First-principles data

BLYP predicts that Li2CdSiSe2Te2 (Fmm2) has a formation enthalpy of -0.76 eV/atom. PBEsol predicts that LaIrP (P63/mmc) has a formation enthalpy of -1.16 eV/atom. r2SCAN predicts that TiCo2In (Fm-3m) (remark: doubtful) has a formation enthalpy of -0.25 eV/atom. AM05 predicts that Ag6N2O6SeS (R3) has a formation enthalpy of -0.15 eV/atom. r2SCAN predicts that RaBaTe6 (P-4) has a formation enthalpy of -1.05 eV/atom. r2SCAN+rVV10 gives Ga2Ru (Fddd) (remark: doubtful: it includes the strain energy of another functional's geometry) a formation enthalpy of -0.46 eV/atom. Measurements on Ga2Ru (Fddd) find a formation enthalpy of -123 kJ/mol (powder, high-temperature direct synthesis calorimetry). PBEsol gives Ga3Zn2Mg (Cmmm) a formation enthalpy of -0.03 eV/atom. RPA@r2SCAN predicts that Mo2WS5Se (P3m1) has a formation enthalpy of -0.96 eV/atom. PBEsol gives Zn6Se5S (P31m) a formation enthalpy of -0.69 eV/atom. MACE-MPA-0 (machine-learned potential) gives GaZnPd4Sc2 (P4/mmm) a formation enthalpy of -0.82 eV/atom. r2SCAN predicts that VCs2I3F (Immm) has a formation enthalpy of -1.82 eV/atom. r2SCAN predicts that Rb4HCl3 (Cmmm) has a formation enthalpy of -1.73 eV/atom.